Calculated properties

When SnSiO4 (No. 65) (+3% isotropic strain within the (001) plane) is calculated with HSE06@PBE, the calculated band gap is 3.56 eV. In experiments on unstrained LaRh2As2 (tetragonal CaBe2Ge2-type, P4/nmm), the band gap is 0 eV (metallic, no gap). We ran r2SCAN meta-GGA on LaRh2As2 (No. 129) (+1.5% isotropic strain within the (001) plane) and found that its calculated band gap is 0.00 eV. When Pb3SSe2 (No. 164) is calculated with DFT (PBEsol), the calculated band gap is 0.00 eV. We ran HSE06@PBE on WMoTe4 (P-6m2) (at 1.5 GPa) and found that its calculated band gap is 0.99 eV. We ran r2SCAN+D3(BJ) on ZrTiSe4 (No. 10) (-1.5% isotropic strain within the (100) plane) and found that its calculated band gap is 0.00 eV. We ran PBE+D3+SOC on CsCu3S2 (No. 164) and found that its calculated band gap is 1.95 eV. When ZrSi2O6 (No. 21) is calculated with DFT-LDA, the calculated band gap is 4.82 eV. Measurements on HfGe (Pnma) find a band gap of 0 eV (metallic, no gap). We ran DFT (PBEsol) on HfGe (P-3m1) and found that its calculated band gap is 0.00 eV. When TiSiC2 (R3m) (+1.6% uniaxial strain along [11-20]) is calculated with HSE06+D3(BJ), the calculated band gap is 2.02 eV. We ran DFT (PBE) on MgInGaSnN4 (No. 6) and found that its calculated band gap is 0.60 eV. When ZnGeN2 (Pna21) is measured, the band gap is 3.4 eV (photoluminescence). When ZnGeN2 (No. 187) is calculated with LAK, the calculated band gap is 0.00 eV. When Na2NbNO6 (No. 155) is calculated with HSE06@PBE, the calculated band gap is 3.69 eV.